boron nitride [Fmm2], two-dimensional structure, 4 ML
functional: HSE06@PBE
conduction band minimum below the vacuum level: 1.56 eV
expt.: BN (cubic, F-43m): electron affinity -0.3 eV

CdZnSeTe [R3m], (11-20) surface, 6.4 Å film
functional: DFT (PBEsol)
conduction band minimum below the vacuum level: 3.89 eV

carbon, silicon substitutional in a sheet, substituted fraction x = 1/32
functional: PBE+D3(BJ)
remark: doubtful
conduction band minimum below the vacuum level: 4.41 eV

rock-salt calcium selenide, (001) slab, 5.9 Å thin film
functional: DFT (PBEsol)
conduction band minimum below the vacuum level: 2.61 eV
expt.: CaSe (Fm-3m): electron affinity 2.32 eV (temperature dependence of conductivity and thermionic emission)

arsenic triselenide [P2_1/c], two-dimensional structure, 3 ML
functional: PBE+D3(BJ)
conduction band minimum below the vacuum level: 4.01 eV

wurtzite ZnS [P63mc], (11-20) surface, 7.6 Å film
functional: DFT-LDA
conduction band minimum below the vacuum level: 3.80 eV
expt.: ZnS (phase not stated): electron affinity 3.9 eV (300 K)

ferroelectric lithium tantalate [R3c], (11-20) slab, 7.8 Å thin film
functional: revPBE
conduction band minimum below the vacuum level: 3.63 eV

ordered GeS0.5Se0.5 [Pmc2_1], two-dimensional structure, 3 ML
functional: optB88-vdW
remark: doubtful
conduction band minimum below the vacuum level: 3.65 eV

LiNbO3 [C2/c], (001) surface, 14.7 Å film
functional: r2SCAN+D3(BJ)-ATM
conduction band minimum below the vacuum level: 3.28 eV
expt.: LiNbO3 (R3c): electron affinity 1.5 eV

ordered In0.5Ga0.5Te, two-dimensional structure
functional: PBEsol+D3
remark: doubtful
conduction band minimum below the vacuum level: 4.10 eV

SrAs2O6 [P-31m], (11-20) slab, 4.9 Å thin film
functional: DFT (PBEsol)
conduction band minimum below the vacuum level: 3.39 eV

zinc-blende Si0.5Ge0.5, (110) slab, H-capped slab of thickness 9.9 Å
functional: PBE0@PBE
conduction band minimum below the vacuum level: 2.82 eV

CdZnCl2Br2 [Cm], sheet, 1 layer
functional: SCAN
conduction band minimum below the vacuum level: 3.41 eV

lithium aluminum gallium sulfide Li3AlGa2S6 [C2], two-dimensional structure, thickness 1 layer
functional: DFT-LDA
conduction band minimum below the vacuum level: 4.38 eV

chalcopyrite-type zinc tin phosphide, (110) slab, 5.9 Å thin film
functional: DFT (PBE)
conduction band minimum below the vacuum level: 5.02 eV
expt.: ZnSnP2 (chalcopyrite, I-42d): electron affinity 4.25 eV

SrBiO2I [Cmcm], (100) slab, 8.8 Å thin film
functional: HSEsol
conduction band minimum below the vacuum level: 4.39 eV